We ran HSE on Na3NbSe4 [P-43m] and found that its calculated bandgap is 3.26 eV.

When AsCl7 [R3m] is calculated with PBE+D3, the mean atomic volume is 45.6 Å³ per atom.

We ran r²SCAN on tetragonal Sr4CaCu2Hg [I4/mcm, No. 140] and found that its theoretical density is 4.49 g/cm3, its formation energy with respect to competing phases is 27 meV/atom, its atomization energy per atom is 2.36 eV atom⁻¹ and its density of states at the Fermi energy is 0.64 per eV per atom.

When S2O3Cl4 [P-1] (no spin) is calculated with r2SCAN+D4, the E_form is -0.71 eV atom⁻¹.

We ran r²SCAN on monoclinic Cd2(CO3)(SeO3) [P2_1/m, No. 11] and found that its theoretical density is 5.35 g/cm3, its formation energy with respect to competing phases is 42 meV/atom and its atomization energy per atom is 4.20 eV atom⁻¹.

When monoclinic At2ICl [Pm, No. 6] is calculated with r2SCAN+rVV10, the E_form is -0.15 eV atom⁻¹.

We ran r2SCAN+U on Lu2NiIrO6 double perovskite and found that its theoretical density is 10.50 g/cm3 and its formation energy with respect to competing phases is 47 meV/atom.

We ran r²SCAN on YPt2Si2 [I4/mmm] and found that its calculated bandgap is 0.00 eV. As measured, YPt2Si2 (P4/nmm) has a band gap of 0 eV (a metal, no gap).

We ran r²SCAN on Gd2Rh6B [P4/mmm] and found that its maximum atomic magnetic moment μ_max is 7.01 μ_B, its magnetisation μ0M is 1.18 T, its magnitude of the spin polarization at the Fermi level is 8 % and its ferromagnetic stabilization energy relative to the lowest competing magnetic order is 1 meV per magnetic atom.

When orthorhombic Sr2CaF6 [Immm, No. 71] is calculated with r²SCAN, the E_form is -4.23 eV atom⁻¹.

We ran r2SCAN+rVV10 on Cs2CuSbSe4 [Fddd] and found that its E_form is -0.76 eV atom⁻¹.

When orthorhombic Cs7Mn2F11 [Cmmm, No. 65] is calculated with r2SCAN+U, the theoretical density is 4.60 g/cm3.

We ran r²SCAN on orthorhombic LiTiIrO4 [Imma, No. 74] and found that its E_form is -2.16 eV atom⁻¹.

We ran GGA-PBE on HgAs2O6 [P-31m] and found that its compression modulus is 122 GPa.

When tetragonal MgMnTe2 [P4/nmm, No. 129] is calculated with r²SCAN, the maximum atomic magnetic moment μ_max is 4.11 μ_B, the magnetisation μ0M is 0.00 T and the ferromagnetic stabilization energy relative to the lowest competing magnetic order is -443 meV per magnetic atom.

We ran r²SCAN on SrFe2AsP [I4mm] and found that its mean atomic volume is 18.9 Å³ per atom.

We ran r²SCAN on CaCe2Os3Si3 [P4/nmm] and found that its mean atomic volume is 20.4 Å³ per atom.

When KFe2F6 [P4/mmm] is calculated with r2SCAN+U, the E_form is -2.71 eV atom⁻¹.

We ran r²SCAN on orthorhombic NbMnH3 [Cmcm, No. 63] and found that its magnetic moment per atom is 0.00 μB per atom.

We ran GGA-PBE on tetragonal Sm2MgGe2 [P4/mbm, No. 127] and found that its E_form is -0.78 eV atom⁻¹.

We ran r²SCAN on monoclinic Zr9Be8Si4Te3 [Cm, No. 8] and found that its E_form is -0.76 eV atom⁻¹.

When orthorhombic LuHS2 [Cmc2_1, No. 36] is calculated with rev-vdW-DF2, the E_form is -1.34 eV atom⁻¹.

We ran r²SCAN on orthorhombic Li4CrMn2P3 [Cmme, No. 67] and found that its theoretical density is 3.15 g/cm3, its formation energy with respect to competing phases is 24 meV/atom and its atomization energy per atom is 3.33 eV atom⁻¹.

We ran r²SCAN on tetragonal SrCuF4 [I4/mcm, No. 140] and found that its theoretical density is 4.45 g/cm3, its formation energy with respect to competing phases is -11 meV/atom and its atomization energy per atom is 4.59 eV atom⁻¹.

We ran r²SCAN on tetragonal MnFeScO4 [P4_122, No. 91] and found that its mean atomic volume is 11.3 Å³ per atom.

We ran r²SCAN on LuAgSi [P-62m] and found that its magnetic moment per atom is 0.00 μB per atom.

When KBi2CuS4 [Cmcm] is calculated with r2SCAN+rVV10, the rigidity modulus is 24 GPa and the Young modulus is 61 GPa.

When rhombohedral BaTl4SnPo4 [R-3m, No. 166] is calculated with HSE, the calculated lowest direct bandgap is 0.82 eV.

When CaTi3Bi4 [Fmmm] is calculated with r²SCAN, the E_form is -0.47 eV atom⁻¹.

When monoclinic MnMoSCl3 [Pm, No. 6] is calculated with r2SCAN+U, the theoretical density is 3.50 g/cm3 and the formation energy with respect to competing phases is 27 meV/atom.

We ran r2SCAN+U on AgVF7 [P-1] and found that its calculated bandgap is 1.00 eV.

We ran r2SCAN+rVV10 on hexagonal KTaN2 [P6_3/mmc, No. 194] and found that its magnetic moment per atom is 0.00 μB per atom.